Calculated properties

S<sub>3</sub>Sb<sub>4</sub>Se<sub>3</sub> [Pmn2<sub>1</sub>, no. 31], free-standing 2D crystal, thickness 1 layer
functional: PBE0@PBE
calculated minimum vertical band gap: 2.511 eV
measured: S3Sb4Se3 (alloy, Pnma): band gap 1.33 eV (nanostructure, optical absorption)

Al<sub>2</sub>Ru [I4/mmm, no. 139], (110) facet, thickness t = 4.4 Å
functional: HSE06
calculated band gap: 0.00 eV
measured: bulk Al2Ru (Fddd): band gap 0.3 eV (polycrystal, 95% dense, Arrhenius fit of resistivity above 500 K)

Hf<sub>2</sub>S<sub>6</sub>Ti [C2/m, no. 12], free-standing 2D crystal, thickness 1 layer
functional: LDA
IP: 6.35 eV

half-Heusler BiNiY, neutral B interstitial, relative to the pure elements, supercell of 24 atoms
functional: PBE
remark: doubtful: it includes the strain energy of another functional's geometry
ΔE<sub>f</sub>: 3.49 eV

Ba<sub>2</sub>Cl<sub>2</sub>PRb [P-6m2, no. 187]
functional: PBE
remark: doubtful
m<sub>h</sub>* (harmonic average over directions): 5.052 mₑ

Li4TaBiNb2O12 [R3]
functional: PBEsol
m<sub>h</sub>* (harmonic average over directions): 2.461 mₑ
Hill shear modulus: 77.73 GPa
E<sub>VRH</sub>: 191.3 GPa
elastic constant C<sub>11</sub>: 208.9 GPa
elastic constant C<sub>12</sub>: 55.61 GPa
elastic constant C<sub>13</sub>: 74.95 GPa

wurtzite CdS [P63mc], P substituting for S, under +0.75% of biaxial strain in the (0001) plane, 1 in 18
functional: MACE-MPA-0 (machine-learned potential)
substitution energy: 1.36 eV

monoclinic gallium oxide, (100) facet, thickness t = 11.9 Å
functional: r2SCAN
IP: 7.41 eV

Cd2Zn2S3Te [P3m1], (11-20) surface, 10.1 Å film
functional: r2SCAN
electron affinity χ: 3.72 eV

lanthanum monoselenide (LaSe), (110) thin film, thickness of about 8 Å, with substitution of the outermost La by Pb
functional: r²SCAN+SOC
workfunction: 3.88 eV

tetrapalladium sulfide (Pd<sub>4</sub>S) [P-42<sub>1</sub>c, no. 114], (100) facet, thickness t = 7.6 Å
functional: r2SCAN
workfunction: 4.86 eV

hafnium disilicide (HfSi<sub>2</sub>) [C2/c, no. 15], As on the Si site (next to 4 Hf and 4 Si), sublattice concentration 1/20
functional: PW91
electronic density of states near the Fermi level (within about 0.4 eV): 0.281 states/eV per atom